DFT results

At the DFT (r2SCAN) level, cubic perovskite lanthanum orthoferrite (remark: doubtful) shows a volume of 11.8 Å³/atom. Experiment gives LaFeO3 (Pnma) a volume of 12.10 Å³/atom (50 K, diffraction).
At the DFT (PBEsol) level, an isolated sheet of aluminum oxide chloride (AlOCl) shows an electron affinity of 1.92 eV.
At the WC level, rhombohedral RbLaS2 (rubidium lanthanum sulfide) (space group R-3m, No. 166) (+1% equibiaxial strain in (0001)) shows a volume of 30.1 Å³/atom. Experiment gives unstrained RbLaS2 (R-3m) a volume of 30.54 Å³/atom (293 K, diffraction).
According to HSE06@PBE, trigonal Al6PAs5 (space group P3m1, No. 156) has a computed band gap of 2.02 eV.
According to hybrid DFT (HSE06), orthorhombic Ga3PAs2 (space group Pmm2, No. 25) has a computed band gap of 1.86 eV.
At the HSE06@PBE level, orthorhombic antimony(III) selenide (Sb2Se3) (space group Pnma, No. 62) shows a computed band gap of 1.19 eV. When Sb2Se3 (Pnma) is measured, the band gap is 1.18 eV (298 K).
According to DFT (PBE), monoclinic In2V2O3S3 (space group C2, No. 5) (FM) has a density of states within about 0.4 eV of the Fermi level of 0.391 states/eV per atom, a spin polarisation near the Fermi level of 80.87 % and a largest spin moment on one atom of 1.373 μB.
At the GFN1-xTB (tight binding) level, SnSi3Ge4 (space group Amm2) (-1.2% biaxial strain in the (001) plane) shows an energy relative to the unstrained cell of 2.203 meV/atom and a mean in-plane stress, positive in tension of -1.242 GPa.